| formula | space group | case | expt. | theory | remark | result |
|---|---|---|---|---|---|---|
| CsAu3S2 | #164 | carriers: holes | - | PBEsol, with HSE06's band energies | - | μ_h (best axis, full matrix elements) 52 cm²/(V s); in-plane hole mobility (ab plane of a tetragonal, trigonal or hexagonal crystal) 52 cm²/(V s); c-axis hole mobility (tetragonal, trigonal or hexagonal crystal) 24 cm²/(V s); μ(m*_DOS/m_0)^(3/2) for holes 22 cm²/(V s); momentum scattering time of holes 14 fs; thermopower magnitude at a hole density of 10¹⁸ cm⁻³ from the same model 440 μV K⁻¹ |
| CaHgSi | P-62m | - | - | PET-OMAD, quasi-harmonic to first order (on a structure that the potential relaxed and DFT didn't) | - | average linear thermal expansion coefficient at 300 K (machine-learning potential) 19.3 10⁻⁶/K; Grüneisen parameter γ at 300 K (MLIP) 1.79; a-axis CTE at 300 K (MLIP) 18.7 10⁻⁶/K; linear thermal expansion coefficient along the b axis at 300 K from a machine-learned potential 18.7 10⁻⁶/K; α_c (300 K, MLIP) 20.4 10⁻⁶/K |
| ZrTiO4 | #7 | - | ZrTiO4 (alloy, Pbcn): highest zone-centre phonon = 799 cm⁻¹ (Raman spectroscopy) | r²SCAN | without LO-TO splitting | highest phonon wavenumber at q = 0 (without LO–TO splitting) 875 cm^-1 |
| N3Br | #26 | - | - | vdW-DF2 | - | total magnetic moment per atom 0.00 μB per atom |
| Y3InSb4O16 | #3 | - | - | HSE | - | calculated energy gap 4.04 eV |
| Zr4PdAl | I422 | - | - | GGA-PBE | - | crystal density 6.70 g/cm3; formation energy ΔE_cp relative to the most competing phases 37 meV atom⁻¹; atomization energy per atom 5.72 eV per atom; density of states at the Fermi energy 1.15 per eV per atom |
| LaRu2Al2B | #123 | - | - | r2SCAN+rVV10 | - | crystal density 6.74 g/cm3; formation energy ΔE_cp relative to the most competing phases -25 meV atom⁻¹; atomization energy per atom 5.90 eV per atom; density of states at the Fermi energy 0.32 per eV per atom |
| Hf2IrSi2 | #127 | - | - | GGA-PBEsol | - | total magnetic moment per atom 0.00 μB per atom |
| CsGaOCl2 | Pbcm | temperature: 300 | - | Boltzmann equation in r2SCAN | - | κ_l,avg at T = 300 K (r²SCAN) 0.84 W/m-K |
| MgAgZn | Imma | - | - | r²SCAN | - | atomic volume 17.4 Å³/atom |
| Mg3Ga4Se6S3 | #164 | - | - | r2SCAN+rVV10 | - | splitting between the top two valence bands at the VBM 0.00 eV; smallest vertical gap to the next band up among states near the conduction band edge 0.14 eV; minimum energy spacing between the highest and second-highest valence bands near the band edge 0.00 eV; mean in-plane effective mass of electrons m_e* 0.14 mₑ |
| NiSbTe | #156 | - | - | r²SCAN | - | atomic volume 22.9 Å³/atom |
| Fe3GaN | #166 | - | - | r²SCAN | - | maximum local magnetic moment 2.22 μB; magnetization 0.00 T; magnitude of the spin polarization at the Fermi level 0.0 %; energy advantage of parallel spin alignment over the best alternative arrangement -14 meV per magnetic atom |
| Fe3InN | Pm-3m | - | - | r²SCAN | - | maximum local magnetic moment 2.29 μB; magnetization 0.00 T; magnitude of the spin polarization at the Fermi level 0.0 %; energy advantage of parallel spin alignment over the best alternative arrangement -14 meV per magnetic atom |
| MoCrC2 | #187 | - | - | r²SCAN | - | calculated energy gap 0.00 eV |
| Na2ZnSe2 | #122 | - | - | r²SCAN | - | crystal density 3.90 g/cm3; formation energy ΔE_cp relative to the most competing phases 12 meV atom⁻¹; atomization energy per atom 2.84 eV per atom |